Computed values

formula, symmetry, case, theory, result, experiment
BaZnAlF7, I4mm, -, HSE06, calculated smallest valence-to-conduction band separation at the same k-point 6.35 eV, -
triclinic AlCsGe3O8, "P-1, triclinic", -, r2SCAN+rVV10, rigidity modulus 52 GPa; Young modulus 134 GPa, -
orthorhombic PtRu8W, "Amm2, orthorhombic", -, r2SCAN, net magnetization 0.0 μ_B/atom, -
monoclinic Co3Li4O10P2, "C2, monoclinic", -, r2SCAN+U, site magnetic moment (max.) 2.52 μ_B; saturation magnetisation μ_0M_s 0.00 T; min(E_non-FM) − EFM -27 meV per magnetic atom, -
triclinic Cl4GdRb, "P-1, triclinic", -, r2SCAN, site magnetic moment (max.) 6.95 μ_B; saturation magnetisation μ_0M_s 0.46 T; min(E_non-FM) − EFM 0.0 meV per magnetic atom, -
triclinic Al2CsO4Tl, "P1, triclinic", -, "a learned potential, which relaxed it where DFT didn't", relaxed volume (MLIP only) 16.34 Å3/atom; formation energy from geometry optimization with a machine learning interatomic potential alone -2.640 eV/atom; MLIP hull distance at the MLIP-optimized geometry 18 meV/atom, -
monoclinic O6Te2Ti, "P2_1/c, monoclinic", -, r2SCAN, density 5.60 g/cm³; cohesion energy 4.64 eV/atom, -
orthorhombic B2TiV2, "Pmc2_1, orthorhombic", -, r2SCAN, density 5.48 g/cm³; cohesion energy 6.02 eV/atom; total DOS at the Fermi energy 0.496 per eV per atom, -
rhombohedral HfSSe, "R3m, rhombohedral", start: r²SCAN, GW (G₀W₀@r2SCAN), calculated bandgap energy 1.8 eV, -
monoclinic ordered BiI1.5Cl1.5, "C2, monoclinic", -, LDA, calculated smallest valence-to-conduction band separation at the same k-point 2.60 eV, -
monoclinic BaBeO6Si2, "P2_1, monoclinic", -, r2SCAN, enthalpy of formation -3.1 eV/atom, -
NaOH, I41md, -, r2SCAN+rVV10, enthalpy of formation -1.4 eV/atom, "NaOH (α, Cmcm): formation enthalpy -426.6 kJ/mol (298 K)"
K2AgF6, I4/mmm, -, r2SCANh, site magnetic moment (max.) 0.39 μ_B; saturation magnetisation μ_0M_s 0.00 T; min(E_non-FM) − EFM -2 meV per magnetic atom, -
orthorhombic GaLiO2, "Cmc2_1, orthorhombic", non-spin-polarized, r2SCAN, calculated bandgap energy 4.8 eV, "GaLiO2 (Pna21): band gap 5.6 eV (powder, optical band gap)"
orthorhombic CMoN3Ta3, "Imm2, orthorhombic", -, r2SCAN+rVV10, net magnetization 0.0 μ_B/atom, -
tetragonal Ba2CaO6W, "I4/m, tetragonal", -, HSE06, enthalpy of formation -2.9 eV/atom, -
tetragonal BaMnSb2, "I4/mmm, tetragonal", -, r2SCAN+rVV10, site magnetic moment (max.) 4.16 μ_B; saturation magnetisation μ_0M_s 0.00 T; abs((N_↑ − N_↓)/(N_↑ + N_↓)) at EF 0.0 %; min(E_non-FM) − EFM -319 meV per magnetic atom, "ordered moment 3.95 μB (for Mn, at 4 K, by neutron diffraction, on a single crystal)"
orthorhombic F6RbScZn, "Pmma, orthorhombic", -, r2SCAN, cell volume per atom 15 Å3/atom, -
tetragonal Ge2Ni3SnZr3, "I-4m2, tetragonal", non-spin-polarized, r2SCAN, density 7.52 g/cm³; cohesion energy 5.48 eV/atom, -
tetragonal Ag3F2, "I4/mmm, tetragonal", -, HSE06, enthalpy of formation -0.8 eV/atom, -
monoclinic As2K5N9O4, "Cm, monoclinic", -, r2SCAN+rVV10, enthalpy of formation -0.8 eV/atom, -
Mg2SnS4, Pnma, -, r2SCAN, cell volume per atom 22 Å3/atom, -
PbSeO3, P21/c, -, PBE, density 6.21 g/cm³; energy above the convex hull of competing phases -60 meV/atom; cohesion energy 4.02 eV/atom, "PbSeO3 (monoclinic, P21/m): density 7 g/cm³ (298 K)"
rhombohedral LiRhS6Zr2, "R-3, rhombohedral", -, r2SCAN, cell volume per atom 21 Å3/atom, -
TiMn4ZnGa2, I41/amd, -, r2SCAN, abs((N_↑ − N_↓)/(N_↑ + N_↓)) at EF 21 %, -
tetragonal Ga2Ru2Y, "I4/mmm, tetragonal", -, r2SCAN, net magnetization 0.0 μ_B/atom, -
rhombohedral C2Mo2V, "R-3m, rhombohedral", -, r2SCAN, enthalpy of formation -0.3 eV/atom, -
triclinic ordered Sn0.1Ge0.8Si0.1, "P1, triclinic", non-spin-polarized, r2SCAN, cell volume per atom 24 Å3/atom, -
orthorhombic AgF3Ni, "Cmmm, orthorhombic", start: HSE06, G₀W₀@HSE06, HSE06+G0W0 band gap 4.65 eV; spin-conserving Eg^dir (G0W0/HSE06) 4.84 eV; CBM spin splitting ΔE_CBM (G₀W₀/HSE06) 0.00 eV; energy separation between spin-up and spin-down valence band maxima from one-shot GW on HSE06 0.22 eV, -
tetragonal MgPbTe4Tl2, "I-42m, tetragonal", -, HSE06, calculated smallest valence-to-conduction band separation at the same k-point 0.36 eV, -
orthorhombic CaH2, -, -, PBE, enthalpy of formation -0.6 eV/atom, formation enthalpy -186.3 kJ/mol (298 K)
tetragonal MgO6V2, "I4/mmm, tetragonal", temperature: 800, "PET-OMAD corrected by PBEsol, by heating in classical dynamics", temperature of the first symmetry change of the time-averaged structure in molecular dynamics with a DFT-corrected potential 75 K, -